{"formula": "Nb2SC MAX phase", "sg": "P63/mmc", "xc": "DFT (PBE)", "density of states within about 0.2 eV of the Fermi energy [states/eV per atom]": 0.428}
{"formula": "tetragonal BaNi2As2", "sg": "I4/mmm, no. 139", "xc": "DFT (PBE)", "density of states within about 0.2 eV of the Fermi energy [states/eV per atom]": 0.749}
{"formula": "TiPd2", "sg": "I4/mmm, no. 139", "xc": "r2SCAN meta-GGA", "density of states within about 0.2 eV of the Fermi energy [states/eV per atom]": 0.639, "Fermi velocity averaged over the Fermi surface [10⁵ m/s]": 3.416, "orientationally averaged unscreened plasma frequency [eV]": 4.487, "Drude ħω_p (ab-plane component) [eV]": 5.006, "bare c-axis plasma frequency ω_p,c [eV]": 3.208, "directionally averaged resistivity–mean free path product [10⁻¹⁶ Ω m²]": 11.45}
{"formula": "HfZrCN", "sg": "P4/mmm", "xc": "DFT (PBE)", "density of states within about 0.2 eV of the Fermi energy [states/eV per atom]": 0.238, "Fermi velocity averaged over the Fermi surface [10⁵ m/s]": 8.469, "orientationally averaged unscreened plasma frequency [eV]": 6.162, "Drude ħω_p (ab-plane component) [eV]": 6.031, "bare c-axis plasma frequency ω_p,c [eV]": 6.416, "directionally averaged resistivity–mean free path product [10⁻¹⁶ Ω m²]": 11.49}
{"formula": "SrPd2Ge2", "sg": "I4/mmm, no. 139", "xc": "DFT-LDA", "density of states within about 0.2 eV of the Fermi energy [states/eV per atom]": 0.556}
{"formula": "Hf3ZrN4", "sg": "P4/mmm, no. 123", "xc": "r2SCAN meta-GGA", "density of states within about 0.2 eV of the Fermi energy [states/eV per atom]": 0.286}
{"formula": "NaAlGe", "sg": "P4/nmm, no. 129", "xc": "PW91", "remark": "doubtful", "density of states within about 0.2 eV of the Fermi energy [states/eV per atom]": 0.141}
{"formula": "infinite-layer CaCuO2", "case": "(100) biaxial strain, ε = +1%", "xc": "DFT (PBE)", "density of states within about 0.2 eV of the Fermi energy [states/eV per atom]": 0.176, "Fermi velocity averaged over the Fermi surface [10⁵ m/s]": 6.681, "strain energy per atom [meV per atom]": 1.634, "mean biaxial stress (tension positive) [GPa]": 2.035}
{"formula": "Heusler ScPd2Al", "sg": "Fm-3m", "xc": "DFT-LDA", "density of states within about 0.2 eV of the Fermi energy [states/eV per atom]": 0.461, "Fermi velocity averaged over the Fermi surface [10⁵ m/s]": 6.383}
{"formula": "NbC (niobium carbide)", "sg": "P63/mmc, no. 194", "case": "lattice fixed to that of NbN", "xc": "SCAN", "density of states within about 0.2 eV of the Fermi energy [states/eV per atom]": 0.539}
{"formula": "W2Mo", "sg": "I4/mmm, no. 139", "xc": "PBE+SOC", "density of states within about 0.2 eV of the Fermi energy [states/eV per atom]": 0.494, "Fermi velocity averaged over the Fermi surface [10⁵ m/s]": 7.026}
{"formula": "TiTa3", "sg": "Cmmm, no. 65", "case": "lattice fixed to that of TiMo3", "xc": "r2SCAN meta-GGA", "density of states within about 0.2 eV of the Fermi energy [states/eV per atom]": 1.343, "Fermi velocity averaged over the Fermi surface [10⁵ m/s]": 4.032, "orientationally averaged unscreened plasma frequency [eV]": 7.326, "directionally averaged resistivity–mean free path product [10⁻¹⁶ Ω m²]": 4.968}
{"formula": "Na", "sg": "Im-3m", "case": "at 8 GPa", "xc": "DFT (PBEsol)", "density of states within about 0.2 eV of the Fermi energy [states/eV per atom]": 0.358, "Fermi velocity averaged over the Fermi surface [10⁵ m/s]": 11.75, "orientationally averaged unscreened plasma frequency [eV]": 7.361, "directionally averaged resistivity–mean free path product [10⁻¹⁶ Ω m²]": 10.38, "measured": "Na (Im-3m) at ambient pressure: plasma energy 5.7 eV (by fitting optical data)"}
{"formula": "tetragonal titanium hydride", "xc": "LAK", "density of states within about 0.2 eV of the Fermi energy [states/eV per atom]": 0.342}
{"formula": "bcc tantalum", "case": "(001) biaxial strain, ε = -0.75%", "xc": "DFT (PBEsol)", "density of states within about 0.2 eV of the Fermi energy [states/eV per atom]": 1.298, "Fermi velocity averaged over the Fermi surface [10⁵ m/s]": 6.155, "orientationally averaged unscreened plasma frequency [eV]": 9.145, "Drude ħω_p (ab-plane component) [eV]": 9.215, "bare c-axis plasma frequency ω_p,c [eV]": 9.005, "directionally averaged resistivity–mean free path product [10⁻¹⁶ Ω m²]": 4.111, "measured": "unstrained Ta (Im-3m): plasma energy 6.2 eV"}
{"formula": "AgCuSn2", "sg": "P-3m1, no. 164", "xc": "DFT (PBE)", "density of states within about 0.2 eV of the Fermi energy [states/eV per atom]": 0.337, "Fermi velocity averaged over the Fermi surface [10⁵ m/s]": 10.70}
{"formula": "InTe (indium monotelluride)", "sg": "Fm-3m, no. 225", "case": "at a pressure of 8 GPa", "xc": "r2SCAN meta-GGA", "density of states within about 0.2 eV of the Fermi energy [states/eV per atom]": 0.400, "Fermi velocity averaged over the Fermi surface [10⁵ m/s]": 11.11, "orientationally averaged unscreened plasma frequency [eV]": 7.434, "directionally averaged resistivity–mean free path product [10⁻¹⁶ Ω m²]": 11.09}
{"formula": "OsSi (osmium monosilicide)", "sg": "Pm-3m, no. 221", "xc": "revPBE", "remark": "doubtful", "density of states within about 0.2 eV of the Fermi energy [states/eV per atom]": 0.157}
{"formula": "α-TiAu", "xc": "DFT (PBE)", "density of states within about 0.2 eV of the Fermi energy [states/eV per atom]": 0.545, "Fermi velocity averaged over the Fermi surface [10⁵ m/s]": 4.112}
{"formula": "shandite-type Ni3Sn2S2", "sg": "R-3m", "case": "-1.2% uniaxial strain along [0001]", "xc": "DFT-LDA", "density of states within about 0.2 eV of the Fermi energy [states/eV per atom]": 0.485, "strain energy per atom [meV per atom]": 1.031, "uniaxial stress (tension positive) [GPa]": -1.944}
{"formula": "breithauptite (nickel antimonide)", "sg": "P63/mmc, no. 194", "case": "at a pressure of 5 GPa", "xc": "DFT-LDA", "density of states within about 0.2 eV of the Fermi energy [states/eV per atom]": 0.477}
{"formula": "ZrNbN", "sg": "P3m1, no. 156", "case": "lattice fixed to that of ZrWN", "xc": "DFT (PBEsol)", "density of states within about 0.2 eV of the Fermi energy [states/eV per atom]": 0.405, "Fermi velocity averaged over the Fermi surface [10⁵ m/s]": 3.467, "orientationally averaged unscreened plasma frequency [eV]": 3.089, "Drude ħω_p (ab-plane component) [eV]": 2.930, "bare c-axis plasma frequency ω_p,c [eV]": 3.384, "directionally averaged resistivity–mean free path product [10⁻¹⁶ Ω m²]": 22.27}
{"formula": "hcp cadmium", "case": "at a pressure of 3 GPa", "xc": "r2SCAN meta-GGA", "density of states within about 0.2 eV of the Fermi energy [states/eV per atom]": 0.241}
{"formula": "NiCu2Zn", "sg": "P4/mmm", "xc": "MS2", "density of states within about 0.2 eV of the Fermi energy [states/eV per atom]": 0.266, "Fermi velocity averaged over the Fermi surface [10⁵ m/s]": 6.817}
{"formula": "In3N2As", "sg": "P3m1, no. 156", "xc": "LAK", "density of states within about 0.2 eV of the Fermi energy [states/eV per atom]": 0.139}
{"formula": "LuTl3", "sg": "Pm-3m, no. 221", "xc": "WC", "remark": "doubtful", "density of states within about 0.2 eV of the Fermi energy [states/eV per atom]": 0.436, "Fermi velocity averaged over the Fermi surface [10⁵ m/s]": 7.492}
{"formula": "ZrS (zirconium monosulfide)", "sg": "P4/nmm, no. 129", "case": "+6.75% shear deformation between [100] and [001]", "xc": "DFT (PBE)", "remark": "doubtful: the cells may differ in a second way, such as a distortion that only some of them made, so their differences needn't come from the stated change", "density of states within about 0.2 eV of the Fermi energy [states/eV per atom]": 0.531, "Fermi velocity averaged over the Fermi surface [10⁵ m/s]": 4.543, "strain energy per atom [meV per atom]": 4.245, "shear stress [GPa]": 2.312}
{"formula": "alpha-titanium", "xc": "r2SCAN meta-GGA", "density of states within about 0.2 eV of the Fermi energy [states/eV per atom]": 0.902, "Fermi velocity averaged over the Fermi surface [10⁵ m/s]": 3.021, "orientationally averaged unscreened plasma frequency [eV]": 3.909, "Drude ħω_p (ab-plane component) [eV]": 3.847, "bare c-axis plasma frequency ω_p,c [eV]": 4.031, "directionally averaged resistivity–mean free path product [10⁻¹⁶ Ω m²]": 12.07, "measured": "plasma energy 2.52 eV (Drude fit by eye to infrared optical constants)"}
{"formula": "α-diplatinum silicide", "case": "at a pressure of 7.5 GPa", "xc": "r2SCAN meta-GGA", "density of states within about 0.2 eV of the Fermi energy [states/eV per atom]": 0.238, "Fermi velocity averaged over the Fermi surface [10⁵ m/s]": 10.93}
{"formula": "Ag", "sg": "Fm-3m", "xc": "DFT (PBE)", "remark": "doubtful", "density of states within about 0.2 eV of the Fermi energy [states/eV per atom]": 0.275}
{"formula": "Cs2NaVCl6", "sg": "Fm-3m, no. 225", "xc": "r²SCAN+rVV10", "density of states within about 0.2 eV of the Fermi energy [states/eV per atom]": 0.767, "spin polarization near E_F [%]": 100, "largest atomic spin magnetic moment [μ_B]": 1.920}
{"formula": "Zr4CN3", "sg": "P4/mmm, no. 123", "case": "lattice fixed to that of Ti4CN3", "xc": "r2SCAN meta-GGA", "density of states within about 0.2 eV of the Fermi energy [states/eV per atom]": 0.248}